Simulation summary

wurtzite InAs in P63mc by CHGNet 0.3.0 (machine-learned potential) → V/N 29.7 Å^3/atom [lab value: InAs (F-43m): volume = 27.79 Å³/atom (diffraction)]